Calculated properties

Ca5H5BrCl9 (P1) (far pair) was studied in DFT (PBEsol), where its lattice parameter a equals 10.78 angstrom, its cell length b equals 10.88 angstrom, its unit-cell parameter c equals 11.03 angstrom and its d_min(Br–Br) equals 6.880 angstrom.

CaCoMnGe2 (I-4m2, no. 119) was studied in DFT (PBEsol), where its lattice parameter a equals 3.926 angstrom, its unit-cell parameter c equals 10.50 angstrom, its mass per unit volume equals 6.141 g/cm³, its average nearest-neighbor distance ⟨dNN⟩ equals 2.503 angstrom and its separation of the closest pair of atoms equals 2.362 angstrom.

Within DFT (r2SCAN), HfTa2Nb3N6 (P-6m2) is found to have a lattice parameter a of 2.987 angstrom and a unit-cell parameter c of 16.73 angstrom.

Within DFT (r2SCAN), CaLa2Zn3 (P4/mmm, no. 123) is found to have a lattice parameter a of 3.729 angstrom, a unit-cell parameter c of 11.18 angstrom, a mass per unit volume of 5.493 g/cm³, an average nearest-neighbor distance ⟨dNN⟩ of 3.224 angstrom and a Ca–neighbour distance averaged over the 8 closest atoms of 3.220 angstrom.

Al5B20C2N23 (P1, no. 1) (dopants far apart) was studied in DFT (r2SCAN), where its lattice parameter a equals 6.544 angstrom, its cell length b equals 8.038 angstrom, its unit-cell parameter c equals 8.032 angstrom and its d_min(C–C) equals 3.578 angstrom.

A substitutional Ni impurity at the Rh site (Ni_Rh) in MgFeRhPt (F-43m, no. 216) (substituted fraction x = 1/8) was studied in DFT (r2SCAN), where its lattice parameter a equals 6.103 angstrom, its ⟨d⟩ from the doped site to its 8 NNs equals 2.610 angstrom and its change in average atomic volume equals -0.554 %.

A substitutional Se impurity at the Sb site (Se_Sb) in Ge2SbS3 (P-1, no. 2) (substituted fraction x = 1/6) was studied in r2SCAN+rVV10, where its lattice parameter a equals 3.537 angstrom, its cell length b equals 7.495 angstrom, its unit-cell parameter c equals 10.59 angstrom, its ⟨d⟩ from the doped site to its 2 NNs equals 2.288 angstrom and its change in average atomic volume equals -0.524 %.

Within DFT (PBEsol), Rb2AgNbSe4 (Fddd, no. 70) is found to have a lattice parameter a of 5.997 angstrom, a cell length b of 13.82 angstrom, a unit-cell parameter c of 24.10 angstrom, a mass per unit volume of 4.574 g/cm³, an average nearest-neighbor distance ⟨dNN⟩ of 2.709 angstrom and a separation of the closest pair of atoms of 2.416 angstrom. When it is measured, a = 6.085, b = 13.92, c = 24.33 Å (diffraction, on the paper's own axes).

Within DFT (r2SCAN), Pt substituting for Ir in MgYIr4 (F-43m) (25% Pt) is found to have a lattice parameter a of 7.457 angstrom, a ⟨d⟩ from the doped site to its 6 NNs of 2.641 angstrom and a change in average atomic volume of 0.895 %.

A substitutional Br impurity at the S site (Br_S) (next to 1 Zn) in Zn2In2S5 (R3m, no. 160) (substituted fraction x = 1/20) was studied in r2SCAN+D3(BJ), where its lattice parameter a equals 3.875 angstrom, its unit-cell parameter c equals 46.23 angstrom, its average distance from the impurity site to its closest neighbour equals 2.419 angstrom and its change in average atomic volume equals 2.416 %.

Within hybrid DFT (HSE06), CsLaS2 (R-3m, no. 166) is found to have a lattice parameter a of 4.330 angstrom, a unit-cell parameter c of 24.16 angstrom, a mass per unit volume of 4.267 g/cm³, an average nearest-neighbor distance ⟨dNN⟩ of 3.076 angstrom and a S–neighbour distance averaged over the 3 closest atoms of 2.919 angstrom. When it is measured, a = 4.306, c = 24.08 Å (α-NaFeO2 type, X-ray diffraction).

Within DFT (r2SCAN), a substitutional P impurity at the S site (P_S) (site 2 of 3) in Sc6SeS5 (C2/m, no. 12) (substituted fraction x = 1/20) is found to have a lattice parameter a of 6.436 angstrom, a cell length b of 11.16 angstrom, a unit-cell parameter c of 6.441 angstrom, a ⟨d⟩ from the doped site to its 6 NNs of 2.596 angstrom and a change in average atomic volume of 0.227 %.

In6N3PAs2 (P31m, no. 157) was studied in DFT (r2SCAN), where its lattice parameter a equals 6.715 angstrom, its unit-cell parameter c equals 6.498 angstrom, its mass per unit volume equals 5.968 g/cm³, its average nearest-neighbor distance ⟨dNN⟩ equals 2.291 angstrom and its average distance from In to the nearest atom equals 2.240 angstrom.

Within DFT (r2SCAN), Cu substituting for Ni (site 2 of 7) in PdNi7Ge4 (Pm) (1 in 14) is found to have a lattice parameter a of 5.172 angstrom, a cell length b of 3.825 angstrom, a unit-cell parameter c of 7.353 angstrom, a ⟨d⟩ from the doped site to its 13 NNs of 2.612 angstrom and a change in average atomic volume of 0.755 %.

Within hybrid DFT (HSE06), Ag2HgGeS3Te (Cm, no. 8) is found to have a lattice parameter a of 8.335 angstrom, a cell length b of 8.087 angstrom, a unit-cell parameter c of 7.242 angstrom, a mass per unit volume of 5.845 g/cm³, an average nearest-neighbor distance ⟨dNN⟩ of 2.404 angstrom and a ∠(a, c) of the conventional cell of 123.9 °.

Within hybrid DFT (HSE06), Ga substituting for In in K3InP2 (Ibam) (12.5% Ga) is found to have a lattice parameter a of 7.722 angstrom, a cell length b of 14.42 angstrom, a unit-cell parameter c of 6.794 angstrom, a ⟨d⟩ from the doped site to its 4 NNs of 2.488 angstrom and a change in average atomic volume of -0.849 %.

Within DFT (r2SCAN), TiHfCN (P4/mmm, no. 123) is found to have a lattice parameter a of 3.127 angstrom and a unit-cell parameter c of 4.481 angstrom.

A substitutional In impurity at the Mg site (In_Mg) in MgZrCo4 (F-43m, no. 216) (substituted fraction x = 1/4) was studied in DFT (r2SCAN), where its lattice parameter a equals 6.887 angstrom, its ⟨d⟩ from the doped site to its 16 NNs equals 2.907 angstrom and its change in average atomic volume equals 0.743 %.

Sb substituting for Ge in GeSi11 (C222) (1 in 4) was studied in DFT (r2SCAN), where its lattice parameter a equals 5.480 angstrom, its cell length b equals 16.41 angstrom, its unit-cell parameter c equals 5.471 angstrom, its ⟨d⟩ from the doped site to its 4 NNs equals 2.569 angstrom and its change in average atomic volume equals 0.752 %.

Within DFT (r2SCAN), YPd5Ga (P4/mmm) is found to have a lattice parameter a of 4.085 angstrom and a unit-cell parameter c of 7.066 angstrom.

Within DFT (r2SCAN), MgZr9In2 (P4/mmm, no. 123) is found to have a lattice parameter a of 4.470 angstrom and a unit-cell parameter c of 13.41 angstrom.

A substitutional Ge impurity at the P site (Ge_P) (site 3 of 8) in ordered In0.5Ga0.25Al0.25P (Pm, no. 6) (substituted fraction x = 1/16) was studied in DFT (r2SCAN), where its lattice parameter a equals 6.952 angstrom, its cell length b equals 4.028 angstrom, its unit-cell parameter c equals 13.42 angstrom, its ⟨d⟩ from the doped site to its 4 NNs equals 2.519 angstrom and its change in average atomic volume equals 0.872 %.

A substitutional Sc impurity at the Mo site (Sc_Mo) in ordered W0.5Mo0.5STe (P2_1/m, no. 11) (substituted fraction x = 1/4) was studied in r2SCAN+D3(BJ), where its lattice parameter a equals 5.961 angstrom, its cell length b equals 3.390 angstrom, its unit-cell parameter c equals 14.19 angstrom, its ⟨d⟩ from the doped site to its 3 NNs equals 2.464 angstrom and its change in average atomic volume equals 0.827 %.

Within r2SCAN+rVV10, a substitutional Ta impurity at the Sn site (Ta_Sn) in SnSb2Te4 (R-3m, no. 166) (substituted fraction x = 1/4) is found to have a lattice parameter a of 4.334 angstrom, a unit-cell parameter c of 41.52 angstrom, a ⟨d⟩ from the doped site to its 6 NNs of 2.875 angstrom and a change in average atomic volume of -1.285 %.

A substitutional Cl impurity at the F site (Cl_F) in NaLi2MoF6 (R-3, no. 148) (substituted fraction x = 1/24) was studied in hybrid DFT (HSE06), where its lattice parameter a equals 5.380 angstrom, its unit-cell parameter c equals 15.00 angstrom, its ⟨d⟩ from the doped site to its 4 NNs equals 2.571 angstrom and its change in average atomic volume equals 3.379 %.

Within DFT (r2SCAN), MgLa3Bi5 (P63/mcm) is found to have a lattice parameter a of 9.852 angstrom and a unit-cell parameter c of 6.594 angstrom.

Within r2SCAN+rVV10, a substitutional Ti impurity at the Hg site (Ti_Hg) in hexagonal mercury monoxide (substituted fraction x = 1/12) is found to have a lattice parameter a of 3.612 angstrom, a unit-cell parameter c of 8.671 angstrom, a ⟨d⟩ from the doped site to its 2 NNs of 1.776 angstrom and a change in average atomic volume of 2.664 %.

A substitutional Cd impurity at the Ag site (Cd_Ag) (next to 9 Ag and 3 Co) in CoAg (P-6m2, no. 187) (substituted fraction x = 1/27) was studied in DFT (PBEsol), where its lattice parameter a equals 2.696 angstrom, its unit-cell parameter c equals 13.08 angstrom, its ⟨d⟩ from the doped site to its 12 NNs equals 2.779 angstrom and its change in average atomic volume equals 0.312 %.

Fe substituting for Rh in CrIr2Rh (Ama2) (1 in 8) was studied in DFT (r2SCAN), where its lattice parameter a equals 4.317 angstrom, its cell length b equals 9.388 angstrom, its unit-cell parameter c equals 5.399 angstrom, its ⟨d⟩ from the doped site to its 12 NNs equals 2.687 angstrom and its change in average atomic volume equals 0.122 %.

Within hybrid DFT (HSE06), FrAt (Pm-3m) is found to have a lattice parameter a of 4.805 angstrom.

Within DFT (r2SCAN), Ba2LaHfO6 (C2/m, no. 12) is found to have a lattice parameter a of 10.64 angstrom, a cell length b of 6.149 angstrom and a unit-cell parameter c of 6.225 angstrom.

ordered Cd0.5Zn0.5Se0.75Te0.25 (Cm, no. 8) was studied in DFT (r2SCAN), where its lattice parameter a equals 28.61 angstrom, its cell length b equals 4.242 angstrom and its unit-cell parameter c equals 7.378 angstrom.